Calculated properties

With r²SCAN, we obtain for Tl2Pt [I4/mcm] a V/N of 22.6 Å3/atom. When it is measured, the volume is 21.58 Å³/atom (diffraction).

Calculations on CaNi4Sb2 [I4/mcm] with r²SCAN yield a V/N of 16.2 Å3/atom.